* CsCu<sub>3</sub>Se<sub>2</sub> (P-3m1): r2SCAN meta-GGA ion-clamped dielectric constant 5.05, lowest optical phonon frequency ω<sub>opt</sub>(Γ) 57 1/cm, ω<sub>max</sub>(Γ) with LO–TO splitting 339 1/cm
* D88 pentavanadium trisilicide: GGA-PBE atomic volume 13 A^3/atom; vs measured: V5Si3 (I4/mcm): volume 13.21 Å³/atom (diffraction)
* KCu<sub>2</sub>CrCl<sub>6</sub> (R-3): GGA-PBE atomic volume 26 A^3/atom
* Li<sub>3</sub>La<sub>2</sub>Bi<sub>3</sub> (R-3m): r2SCAN+rVV10 net magnetization 0.0 μ_B/atom
* RbBe<sub>2</sub>F<sub>5</sub> (R3): PET-MAD, harmonic (on a structure that the potential relaxed and DFT didn't) minimum optical mode frequency at Γ from a machine-learning force field (MLFF, imaginary modes negative) 76 1/cm, ω<sub>max</sub>(Γ) (MLIP, no LO-TO splitting) 1016 1/cm, lowest cell-doubling zone-boundary phonon frequency (MLIP, imaginary modes shown as negative) 11 1/cm, most negative phonon frequency (MLIP, 0 if no imaginary modes) 0 1/cm, upper limit of the phonon spectrum predicted by an ML potential 1092 1/cm, average vibrational frequency calculated with a machine-learned force field 385 1/cm
* VTcBr<sub>2</sub>Cl<sub>4</sub> (C2): r2SCAN+U+rVV10 formation energy per atom -1.1 eV atom⁻¹
* BaAg<sub>2</sub>SiTe<sub>4</sub> (I-42m): HSE06 hybrid DFT theoretical energy gap 0.8 eV
* Ruddlesden–Popper La<sub>4</sub>Co<sub>3</sub>O<sub>10</sub> (I4/mmm): r2SCAN meta-GGA (remark: the magnetic order is undecided) net magnetization 0.0 μ_B/atom